At the GGA-PBEsol level, Cu2CoGa (Fm-3m, #225) shows a largest atomic spin magnetic moment of 0.650 μB. At the PET-OMat-S (machine-learned potential) level, K3NaCuCl6 (R-3m) shows an enthalpy of formation of -1.6 eV/atom. According to MS2, filled skutterudite LaFe4P12 (remark: doubtful) has a mean density of states in a window of roughly ±0.4 eV centred on EF of 0.272 states/eV per atom. According to GGA-PBEsol, Ta3CN2 (Imm2, #44) has a mean density of states in a window of roughly ±0.4 eV centred on EF of 0.232 states/eV per atom and an energy difference ΔE with respect to the Amm2 ordered configuration of 3.984 meV/atom. According to GGA-PBEsol, PtSeTe (P3m1, #156) (+2% [1-100] uniaxial strain) has a mean density of states in a window of roughly ±0.2 eV centred on EF of 0.343 states/eV per atom and a Fermi-surface average of vF of 5.153 10⁵ m/s. According to LDA+SOC, WRu (Imma, #74) has a computed energy band gap of 0.0 eV. Experiment gives WRu (phase not stated) a band gap of 0 eV (a metal, no gap). At the LDA level, GeSi5C6 (P3m1) (+3% uniaxial strain along [11-20]) shows a V/N of 11 A^3/atom. According to GGA-PBEsol, thiospinel CuV2S4 (under 1.5 GPa) has a total magnetic moment per atom of 0.4 μB/atom. According to vdW-DF-cx, CuCo2O2S2 (Imma, #74) (remark: doubtful: it includes the strain energy of another functional's geometry) has an enthalpy of formation of -0.7 eV/atom. According to PBE+U, RbInVO4 (Imm2, #44) has a total magnetic moment per atom of 0.0 μB/atom. At the r²SCAN level, AuCrS2 (P-3m1) (remark: doubtful) shows a mean density of states in a window of roughly ±0.2 eV centred on EF of 0.080 states/eV per atom and a near-EF spin polarization of 62.82 %. At the SCAN level, HfWN (Cm) (on the lattice of TiWN) shows a computed energy band gap of 0.0 eV. According to GGA-PBEsol, MgZnO2 (R3m) (at 0.5 GPa) has a frequency of the lowest Γ-point optical mode (negative values denote imaginary frequencies) of 116.4 cm^-1 and a ⟨ε∞⟩ of 3.858. At the GGA-PBE level, Ti4O5 (I4/m, #87) (under 3 GPa) shows a relative volume change of -1.399 %. At the GGA-PBE level, Ti3C2Si MAX phase (biaxially strained by -1.5% in the (0001) plane) shows a V/N of 12 A^3/atom. Experimentally, unstrained Ti3C2Si (P63/mmc) has a volume of 11.96 Å³/atom (diffraction). According to GLLB-SC, HfZr2O6 (P-3m1) (at 4 GPa) has a computed direct band gap of 6.406 eV. At the rigid-ion Morse (force field) level, lithium scandate (P41212, #92) shows a V/N of 14 A^3/atom. At the r²SCAN level, palladium shows a mean density of states in a window of roughly ±0.2 eV centred on EF of 2.073 states/eV per atom and a Fermi-surface average of vF of 2.919 10⁵ m/s. At the rev-vdW-DF2 level, a 2D slab of SnGePCl (strained +2.25% along both in-plane axes) shows an E_vac − E_VBM of 6.0 eV. At the r²SCAN level, SiTi (Fm-3m, #225) (remark: without LO-TO splitting) shows an ω_max(Γ) of 399 cm^-1. According to PBE+U, MgEuAg (Pnma) has a V/N of 27 A^3/atom. According to LDA, ZnGe2Sn3O6 (P4mm, #99) has a reciprocal of the direction-averaged inverse hole effective mass of 0.900 m₀. At the GGA-PBE level, a 2D slab of SnGeSe2 (uniaxially strained in-plane by +1.6%, normal to a shortest lattice vector) (remark: doubtful: the k-points may have missed a band edge, or a crossing of bands) shows an E_vac − E_VBM of 4.4 eV. According to GGA-PBE, scandium niobate (P21, #4) (remark: doubtful) has a reciprocal of the direction-averaged inverse hole effective mass of 3.142 m₀.